DFT results

When Pt3Fe (Pm-3m) is measured, the volume is 14.42 Å³/atom (diffraction). At the SevenNet-0 (machine-learned potential) level, L12 Pt3Fe (remark: not the ground state) shows a cell volume per atom of 14.6 Å³/atom.

At the PBEsol level, LiHTa2O6 [R3] shows a reciprocal of the direction-averaged inverse hole effective mass of 2.122 mₑ.

At the AM05 level, spinel GeNi2O4 shows a calculated energy gap of 0.39 eV.

According to CHGNet 0.3.0 (machine-learned potential), W3O8 [Cmmm] (-0.75% biaxial strain in the (001) plane) has a cell volume per atom of 12.0 Å³/atom.

According to PBEsol, Zn2NiPd [P4/mmm] has a calculated energy gap of 0.00 eV.

According to r2SCAN+rVV10, MoZrTe4 [P2/m] (remark: doubtful: it includes the strain energy of another functional's geometry) has a ΔH_f of -0.52 eV per atom.

According to PBE+D3(BJ), Cd2Mg6S5Se3 [P3m1] (+3% biaxial strain in the (0001) plane) has a m_e* of 0.20 mₑ.

At the PBE level, GeBiSbSe4 [I-4m2] shows a cell volume per atom of 27.3 Å³/atom.

At the PET-OMat-S (machine-learned potential) level, wurtzite ZnTe shows an elastic stiffness constant C44 of 17.46 GPa.

According to PBE, TlAlTi2S6 [Pmm2] (remark: doubtful: it relaxed to a cell whose proportions differ from the given one's by over 8%) has a calculated energy gap of 1.20 eV.

At the PBE0@PBE level, an isolated sheet of MoWTe4 shows a calculated energy gap of 2.21 eV.

According to PBE, Al2YLaO6 [R32] (at 8 GPa) has a cell parameter a of 5.295 Å, a c of 12.82 Å, a calculated density of 6.048 g/cm3, an average nearest-neighbor distance of 1.978 Å and an average distance from the Al site to its 6 nearest neighbors of 1.891 Å.

According to optB86b-vdW, AlIn2As3 [P3m1] has a cell volume per atom of 26.9 Å³/atom.

According to PBE+D3(BJ), AgSbCl2I2 [P3m1] has a calculated energy gap of 0.00 eV.

According to PET-OMat-S (machine-learned potential), AlScN2 [P4/mmm] (at 6 GPa) has a cell volume per atom of 9.9 Å³/atom.

At the SevenNet-l3i5 (machine-learned potential) level, ZnSc2O4 [Fd-3m] shows a cell volume per atom of 12.2 Å³/atom.